First-principles data

Formula; Space group; Theory; Calculated band-gap energy [eV]; observed
LiPHF5; P4/n; HSE06 hybrid DFT; 9.77; -
Rb2Hg2PdCl8; C2/m; HSE06 hybrid DFT; 3.29; -
AgSbP2Se6; P21; DD-RSH-CAM with spin-orbit coupling; 1.81; -
PbSn4SiO4(PO4)2; Iba2; HSE06 hybrid DFT; 4.36; -
Ba1 Mg2 O8 V2; No. 142; HSE06 hybrid DFT; 5.22; -
Bi(NH2)S; Immm; G0W0 with spin-orbit coupling; 1.19; -
Pt2 Sc2 Sn1 Te1; No. 115; HSE06 hybrid DFT; 0.55; -
Cu3 P4 Sr2 Ta1; No. 164; HSE06 hybrid DFT; 0.00; -
BT2; No. 12; HSE06 hybrid DFT; 3.37; BaTi2O5 (C2): optical gap = 3.4 eV (roughly, at an unstated temperature, from the optical absorption edge, on a single crystal)
claudetite II (As2O3); P21/c; HSE06 hybrid DFT; 5.15; band gap = 4.0 eV (monoclinic)
Li2AuPS4; I-4; r2SCAN meta-GGA; 2.34; -
Hg1 Li4 P2; No. 166; HSE06 hybrid DFT; 1.10; -
zirconium oxide; No. 11; r²SCAN+rVV10; 4.80; ZrO2 (P21/c): band gap = 5.5 eV
Cr1 Li1 Se2; No. 164; HSE06 hybrid DFT; 1.42; -
Ba1 Cd1 Ga1; No. 187; r²SCAN+rVV10; 0.00; -
Cl1 H1 Y1; No. 166; r²SCAN+rVV10; 0.00; -